DFT results

Within HSEsol, RbIBr₂ (R3̄m) (on the lattice of CsIBr2) is found to have a calculated minimum direct band gap of 3.239 eV.
Within HSE06+D3(BJ), InGaSSe (R3m) (-2% biaxial strain in the (0001) plane) is found to have a calculated minimum direct band gap of 1.956 eV.
PbHg₃ZnTe₅ (R3m) was studied in HSE06 hybrid DFT, where its calculated minimum direct band gap equals 0.764 eV and its directional harmonic mean hole mass ⟨1/mh*⟩⁻¹ equals 0.270 m_e.
Within HSE06 hybrid DFT, BeMg3Se4 (R3m) is found to have a calculated minimum direct band gap of 3.582 eV.
Hg₂Zn₄SeTe₅ (P3m1) was studied in HSE06 hybrid DFT, where its calculated minimum direct band gap equals 0.506 eV.
Experimentally, unstrained ZnSnP2 (I-42d) has a band gap of 1.68 eV. Within CAM-B3LYP, ZnSnP₂ (P4̄m2) (-0.8% biaxial strain in the (001) plane) is found to have a calculated minimum direct band gap of 3.974 eV.
Experimentally, MgZnO2 (alloy, P63mc) has a band gap of 4.5 eV (film). MgZnO₂ (I4₁/amd) (-2.25% biaxial strain in the (001) plane) was studied in evGW@r²SCAN, where its calculated minimum direct band gap equals 6.027 eV.
Sc3In2Al2N7 (R-3m) (-2% biaxial strain in the (0001) plane) was studied in PBE0, where its calculated minimum direct band gap equals 2.888 eV, its strain-induced change in total energy equals 14.90 meV per atom and its average in-plane stress (tensile positive) equals -11.48 GPa.
Within HSE06 hybrid DFT, Li5PS (P4/mmm) (+1.6% uniaxial strain along [001]) is found to have a calculated minimum direct band gap of 2.904 eV.
AgBO₂ (C2/m) was studied in HSE06 hybrid DFT, where its calculated minimum direct band gap equals 3.236 eV.
Ga₂AlBP₄ (P3m1) was studied in DSH, where its calculated minimum direct band gap equals 1.464 eV.
Within DFT-LDA, F (Fmmm) (at 2 GPa) is found to have a calculated minimum direct band gap of 1.070 eV.
Within DD-r²SCANH, B₄P₂AsSb (Pmm2) (at 20 GPa) is found to have a calculated minimum direct band gap of 1.361 eV.
Within r²SCAN+D3(BJ), CdAu₂GeS₂Se₂ (C2) is found to have a calculated minimum direct band gap of 1.432 eV.
Within HISS+SOC, MgSb₂ (Pna2₁) is found to have a calculated minimum direct band gap of 1.847 eV.
Measurements on ZnSiP2 (I-42d) find a smallest direct gap of 2.96 eV (300 K, electroreflectance). chalcopyrite ZnSiP₂ was studied in HSE03, where its calculated minimum direct band gap equals 1.841 eV.